First-principles data

- CoC4N2H4Br2 [Cmmm]: DFT-LDA (remark: doubtful) volume 11.0 Å³/atom
- Y2CoNi4Si3 [P-4m2]: PET-OMat-S (machine-learned potential) volume 14.8 Å³/atom
- HfTiPt3Ni3 [Fmmm], at 3 GPa: r2SCAN meta-GGA volume 13.7 Å³/atom
- LaNiAl [P-62m]: MACE-MPA-0 (machine-learned potential) volume 20.2 Å³/atom
- C10H10Br6IN2P [C2/m]: rVV10 volume 16.0 Å³/atom
- C7BrF4N [Pna21], at 4 GPa: r2SCAN+D3(BJ)+SOC volume 11.6 Å³/atom; vs lab value: C7BrF4N (Pna21) at ambient pressure: volume 14.34 Å³/atom (180 K, diffraction)
- Y4N2STe2 [C2/m], -0.8% uniaxial strain along [001]: DFT (PBEsol) volume 23.2 Å³/atom
- magnesium telluride [P42/mnm]: WC volume 34.9 Å³/atom; vs lab value: MgTe (P63mc): volume 32.42 Å³/atom (diffraction)
- ordered PbS0.5Te0.5 [Pmc21]: PET-OMat-S (machine-learned potential) volume 38.3 Å³/atom
- LaFeO3 [Imma]: DFT (PBEsol) (remark: doubtful) volume 11.2 Å³/atom; vs lab value: LaFeO3 (Pnma): volume 12.14 Å³/atom (275 K, diffraction)
- C13H10N4O5 [C2], -1.5% biaxial strain in the (010) plane: r2SCAN+D3(BJ)-ATM volume 9.5 Å³/atom; vs lab value: unstrained C13H10N4O5 (C2): volume 9.89 Å³/atom (120 K, diffraction)
- Sn2MnSe3S3 [Cm], +0.5% biaxial strain in the (001) plane: rVV10 volume 23.8 Å³/atom
- PtCoO2 [R-3m]: DFT (PBEsol) volume 10.1 Å³/atom
- SnGeSi4C4 [Cm], at 6 GPa: DFT (PBEsol) volume 12.6 Å³/atom
- Ru6PtNi2 [P-3m1]: DFT-LDA volume 12.8 Å³/atom
- PbSn2ZnTe4 [P4mm], at 8 GPa: r2SCAN meta-GGA volume 27.1 Å³/atom
- HfTa2VO8 [C222], at 6 GPa: DFT (PBEsol) volume 12.3 Å³/atom
- Mo2WPt6Cu3 [Cmmm], -2% biaxial strain in the (001) plane: r2SCAN meta-GGA volume 14.1 Å³/atom
- Ga6AlAsSb6 [R3m], at 2 GPa: DFT (PBEsol) volume 26.9 Å³/atom
- C5H5FBrN [P21/m], at 3 GPa: r2SCAN+D4 volume 10.2 Å³/atom
- W3Hf2Ta3C8 [P2/m]: r2SCAN meta-GGA volume 11.1 Å³/atom
- C14H12N2S4 [P-1]: r2SCAN+D3(BJ) volume 10.9 Å³/atom
- Sb2STe2 [P2/m], -2% uniaxial strain along [010]: r2SCAN+D3(BJ) volume 29.8 Å³/atom
- FeB-type zirconium monosilicide: DFT (PBEsol) volume 17.3 Å³/atom; vs lab value: volume 17.41 Å³/atom (diffraction)
- iron [Fm-3m]: CHGNet 0.3.0 (machine-learned potential) volume 10.7 Å³/atom; vs lab value: volume 11.58 Å³/atom (diffraction)
- HfNbF6 [Fm-3m]: r2SCAN meta-GGA volume 17.7 Å³/atom
- Ti2Nb2CrN5 [R-3m], R-3m order with 29% unlike pairs: DFT (PBEsol) volume 9.6 Å³/atom
- FeCo6Pt7 [C2/m], +3% biaxial strain in the (001) plane: PET-OMat-S (machine-learned potential) volume 14.0 Å³/atom
- CdMoN2 [P63mc], -1% uniaxial strain along [0001]: r2SCAN meta-GGA volume 11.9 Å³/atom
- Pd7Ag [Fm-3m]: PET-OMAD-S (machine-learned potential) volume 14.7 Å³/atom
- NaLa2TlSe4 [P2/m]: DFT (PBEsol) volume 29.6 Å³/atom
- C10H12N2 [Cc], at 1 GPa: PET-OMat-S+D3(BJ) (machine-learned potential) (remark: doubtful: it relaxed to a cell whose proportions differ from the given one's by over 8%) volume 8.0 Å³/atom; vs lab value: C10H12N2 (Cc) at ambient pressure: volume 8.86 Å³/atom (100 K, diffraction)